## SrZn₂ (space group #191)
PET-OMAD-S (machine-learned potential) results
cell volume per atom: 24 Å3/atom
experiment: SrZn2 (Imma): volume 24.28 Å³/atom (diffraction)

## NbPtCu2Ni2 (space group Imm2)
MVS results
electronic density of states near the Fermi level (within about 0.4 eV): 0.576 states/eV per atom

## Mg2CdSe2Te (space group Cmc21), (100) surface, 6.5 Å film
DFT-PBEsol results
computed band gap: 2.4 eV

## SrPdZn (space group #62)
DFT-PBEsol results
B_0: 62 GPa

## CsH2N (space group P1), neutral H interstitial, 52-atom cell, from the pure elements
DFT (LDA) results
remark: doubtful: it includes the strain energy of another functional's geometry
defect formation energy: -0.3 eV

## W2TiMoS8 (space group Pmm2), As substituting for S (next to 2 Mo and 1 W), 1 in 32
DFT-PBEsol results
remark: doubtful: it includes the strain energy of another functional's geometry
substitutional energy: 2.1 eV

## Ba₃ZrCr₂O₉ (space group #164), neutral V_O (next to 2 Cr), pure-element reservoirs, 30-atom supercell
DFT-PBEsol results
defect formation energy: 3.6 eV

## LaY3Si4 (space group Cm)
PET-OMat-S (machine-learned potential) results
cell volume per atom: 23 Å3/atom

## Ta₅B₂Si (space group #69), Ge_Si, substitution level 1/4
MS1 results
electronic density of states near the Fermi level (within about 0.4 eV): 0.330 states/eV per atom

## Mn₃Rh (space group #221), (111) slab, 10.3 Å thick
DFT-PBEsol results
remark: doubtful
⟨d_NN⟩: 2.472 angstrom
distance between the top and bottom atomic planes of the slab: 8.288 angstrom
smallest interatomic separation: 2.451 angstrom

## MgRh₂Al (space group #123), Cd_Mg, substitution level 1/8
optB88-vdW results
electronic density of states near the Fermi level (within about 0.4 eV): 0.317 states/eV per atom

## RbLiCrO₄ (space group #173), Hg_Li, substitution level 1/6
DFT (LDA) results
cell spin magnetic moment: 0.999 μB
maximum local spin moment: 0.360 μB